Calculated properties

Hf4SnC2Se in P-6m2 by optB86b-vdW -> enthalpy of formation -1.05 eV atom⁻¹
MnNiO2 in Cmmm, P = 4 GPa by SevenNet-0 (machine-learned potential) (remark: without LO-TO splitting) -> top zone-centre optical mode 430 cm-1
AuRhCuZn in F-43m by r2SCAN meta-GGA -> electron-phonon coupling strength λ 0.099, mean free path l_e of conduction electrons at 300 K 43.23 nm
LaScPtSi2 in I-4m2 by r²SCAN-L (remark: doubtful: it includes the strain energy of another functional's geometry) -> enthalpy of formation -0.99 eV atom⁻¹
NiS6F2 in C2/m by HSE06 hybrid DFT -> calculated electronic band gap 2.58 eV
LaMg in Imma by DFT (PBEsol) -> density of states within about 0.2 eV of the Fermi energy 0.888 states/eV per atom, mean magnitude of the group velocity on the Fermi surface 3.518 10⁵ m/s, free-carrier plasma energy averaged over all directions 3.553 eV, direction-averaged ρλ 17.01 10⁻¹⁶ Ω m²
KSrRhF6 in P312 by HSE06 hybrid DFT -> calculated electronic band gap 4.55 eV
LuC8 in P6/mmm, on the lattice of LaC8 by r2SCAN meta-GGA -> density of states within about 0.2 eV of the Fermi energy 0.249 states/eV per atom
NiCu4 in I4/m by HSE06 hybrid DFT -> density of states within about 0.2 eV of the Fermi energy 0.291 states/eV per atom
Pt6Te3Se in R3 by HSE06 hybrid DFT -> average volume per atom 20.4 A^3/atom
cubic NbC, +2.25% strain along the [111] axis, no transverse cell relaxation by DFT (PBEsol) -> mean NN distance 2.242 Å, distance from niobium to the closest atom in its first coordination shell 2.242 Å, distance from niobium to the furthest atom in its first coordination sphere 2.242 Å
Mg2ZnO3 in P-6m2, -1% equibiaxial strain in (0001) by r2SCAN meta-GGA -> cell parameter a 3.441 Å, cell length c 12.82 Å, D_calc 4.093 g/cm3, mean NN distance 1.987 Å, distance from magnesium to the closest atom in its first coordination shell 1.986 Å, distance from magnesium to the furthest atom in its first coordination sphere 2.153 Å
Cs2AuCl in Fm-3m by RPA@r²SCAN -> enthalpy of formation -1.30 eV atom⁻¹
MgNiO2 in Pmmm, -3% [001] uniaxial strain by TASK -> largest single-site spin moment (m_max) 1.544 μ_B
AlB2-type TaB2 in P6/mmm by r2SCAN meta-GGA -> ρ_ab (phonon-limited, 300 K) 12.11 μΩ cm, 300 K lattice-scattering resistivity along c 11.94 μΩ cm, electron-phonon coupling strength λ 1.133, mean free path l_e of conduction electrons at 300 K 5.500 nm; vs experimental value: resistivity = 14 μΩ cm (295 K, handbook value), resistivity = 33 μΩ cm (298 K)
LuSc3Zn2In2 in I4mm by HSE06 hybrid DFT -> calculated electronic band gap 0.00 eV
Ti2VAlC2 in P3m1, in the Ti2NbAlC2 lattice by HSE06 hybrid DFT -> calculated electronic band gap 0.00 eV
K2IBr3 in C2/m by PET-OMAD-S (machine-learned potential) -> enthalpy of formation -1.31 eV atom⁻¹
Mg3BN3 in P4/mmm, P = 8 GPa by DFT (PBEsol) (remark: doubtful: the gap is so narrow that the bands may be crossed or inverted) -> calculated electronic band gap 0.11 eV
LiK2AlCl6 in Fm-3m by DFT-LDA -> average volume per atom 21.3 A^3/atom
Ti6Co4CuAg in I4/mmm by rVV10 -> magnetic moment per atom 0.34 μ_B/atom
Mg2CdBN3 in P63/mmc by PET-OMat-S (machine-learned potential) (remark: without LO-TO splitting) -> top zone-centre optical mode 1777 cm-1
ThNF in R-3m, +2.25% equibiaxial strain in (0001) by SevenNet-0 (machine-learned potential) -> strain-induced change in total energy 11.75 meV atom⁻¹, ⟨σ_∥⟩ (tension positive) 5.093 GPa
AgInTe2 in C2 by SevenNet-0 (machine-learned potential) -> average volume per atom 35.2 A^3/atom; vs experimental value: AgInTe2 (I-42d): volume = 33.02 Å³/atom (diffraction)
CaAuLi in Imm2, P = 6 GPa by HSE06 hybrid DFT -> density of states within about 0.2 eV of the Fermi energy 0.377 states/eV per atom
MoTa2W3 in P4/mmm by r2SCAN meta-GGA -> enthalpy of formation -0.10 eV atom⁻¹
cubic Cs2NaAlF6 in Fm-3m by HSE06 hybrid DFT -> average volume per atom 16.3 A^3/atom; vs experimental value: Cs2NaAlF6 (R-3m): volume = 16.42 Å³/atom (diffraction)
La3RuZn2 in P4/mmm, -0.8% equibiaxial strain in (001) by AM05 -> density of states within about 0.2 eV of the Fermi energy 1.087 states/eV per atom
MgHgO2 in C2/c by r2SCAN meta-GGA -> calculated electronic band gap 2.42 eV
TaMo4N5 in Amm2 by DFT (PBEsol) -> density of states within about 0.2 eV of the Fermi energy 0.473 states/eV per atom, shear modulus (VRH average) 192.3 GPa, Hill-averaged Young's modulus 492.4 GPa, Poisson's ratio from the Hill-averaged bulk and shear moduli 0.280, aggregate compressional wave velocity V_P 7.749 km s⁻¹, v_t (polycrystal) 4.281 km s⁻¹
BaSrCa2Au4Zn4 in C2/m by PET-MAD-S 1.6 (machine-learned potential) -> v_t (polycrystal) 1.406 km s⁻¹, Debye characteristic temperature from elastic data 162.6 K
Li2TlAsS4 in I-42m by DFT (PBEsol) -> shear modulus (VRH average) 14.22 GPa, Hill-averaged Young's modulus 36.98 GPa, C11 60.80 GPa, C12 33.18 GPa, C13 19.04 GPa